Calculated properties

We ran DFT-r2SCAN on ThMo2O8 [I4/m] and found that its formation energy from the elements is -2.70 eV atom⁻¹. Measurements on ThMo2O8 (phase not stated) find a formation enthalpy of -2742.2 kJ/mol (298.15 K, solution calorimetry).
When hexagonal Hf<sub>2</sub>Ti<sub>2</sub>Nb<sub>2</sub>CdB<sub>10</sub>O<sub>2</sub> [P-6m2, No. 187] is calculated with DFT-r2SCAN, the magnetic moment is 0.00 μ_B/atom.
We ran DFT-r2SCAN on MgPdIn [F-43m] and found that its formation energy from the elements is -0.49 eV atom⁻¹.
When a (0001) slab of trigonal BiTeI [P3m1, No. 156] is calculated with r2SCAN+D4, the surface energy per unit area is 0.11 J/m².
We ran DFT-r2SCAN on rhombohedral LuAl<sub>3</sub>C<sub>3</sub> [R3m, No. 160] and found that its modulus of rigidity is 144 GPa and its E is 337 GPa.
When Co16MoO4(TeO6)4(TeO3)3 [P1] is calculated with r2SCAN+U+rVV10, the magnetic moment is 0.20 μ_B/atom.
We ran DFT-r2SCAN on rhombohedral Mg<sub>3</sub>Ni<sub>7</sub>B<sub>2</sub> [R-3m, No. 166] and found that its magnetic moment is 0.00 μ_B/atom.
We ran optB86b-vdW on tetragonal KLiMgTe<sub>2</sub> [I-4m2, No. 119] and found that its volumetric mass density is 3.56 g/cm3 and its formation energy ΔE<sub>cp</sub> relative to the most competing phases is -21 meV atom⁻¹.
When SrLaScSiO6 [R3] is calculated with DFT-HSE06, the calculated E<sub>g</sub> (direct) is 5.90 eV.
When tetragonal Ti<sub>3</sub>Ga<sub>2</sub>N<sub>2</sub> [I4/mmm, No. 139] is calculated with DFT-r2SCAN, the modulus of rigidity is 92 GPa and the E is 233 GPa.
When monoclinic NH<sub>4</sub>C<sub>2</sub>HO<sub>4</sub>N<sub>6</sub> [P2<sub>1</sub>/c, No. 14] is calculated with DFT-HSE06, the calculated band-gap energy is 3.29 eV.
We ran r2SCAN+rVV10 on tetragonal ThZnAsN [P4/nmm, No. 129] and found that its magnetic moment is 0.00 μ_B/atom.
We ran DFT-r2SCAN on a (02-21) slab of trigonal V<sub>3</sub>GaSi<sub>5</sub> [P3<sub>1</sub>21, No. 152] and found that its surface energy per unit area is 2.10 J/m².
When a (1 1 -1) slab of monoclinic Na<sub>3</sub>GaO<sub>3</sub> [P2<sub>1</sub>/c, No. 14] is calculated with DFT-r2SCAN, the surface energy per unit area is 0.59 J/m².
When hexagonal V<sub>2</sub>Ga<sub>2</sub>C [P6<sub>3</sub>/mmc, No. 194] is calculated with DFT-r2SCAN, the incompressibility is 155 GPa.
When tetragonal CuSiO<sub>3</sub> [P4/m, No. 83] is calculated with r2SCAN+U+rVV10, the volume is 14.1 Å^3/atom. Experimentally, CuSiO3 (R-3) has a volume of 15.50 Å³/atom (diffraction).
We ran an optimally tuned hybrid with spin-orbit coupling on Mg2Hg8SeS9 [P-4] and found that its calculated band-gap energy is 1.26 eV.
We ran DFT-r2SCAN on rhombohedral Ti<sub>3</sub>Pt<sub>4</sub>C<sub>2</sub> [R-3m, No. 166] and found that its magnetic moment is 0.00 μ_B/atom.
We ran DFT-r2SCAN on hexagonal InZr<sub>3</sub>N<sub>2</sub> [P6<sub>3</sub>/mmc, No. 194] and found that its formation energy from the elements is -1.44 eV atom⁻¹.
We ran the study of adsorption in BEEF-vdW (on RPBE's structures) on the (102) surface of Cu3SbTe4 [I-42m] (slab: large) and found that its BEEF-vdW ensemble uncertainty in the H adsorption energy is 0.08 eV, its BEEF-vdW ensemble spread in ΔE<sub>ads</sub>(CO) is 0.11 eV and its BEEF-vdW ensemble uncertainty in the adsorption energy difference between H and CO is 0.12 eV.
When tetragonal DyOF [P4/nmm, No. 129] is calculated with DFT-r2SCAN, the volume is 13.2 Å^3/atom.
When orthorhombic Zn<sub>3</sub>AsTe<sub>2</sub> [Cmc2<sub>1</sub>, No. 36] is calculated with r2SCAN+rVV10, the magnetic moment is 0.00 μ_B/atom.
When tetragonal chalcocite (Cu<sub>2</sub>S) is calculated with r2SCANh, the formation energy from the elements is -0.26 eV atom⁻¹. Experiment gives Cu2S (phase not stated) a formation enthalpy of -79.5 kJ/mol.
When the (411) surface of Nb4Ge3 [I-43d] is calculated with DFT-PBEsol, the surface energy per unit area is 2.03 J/m².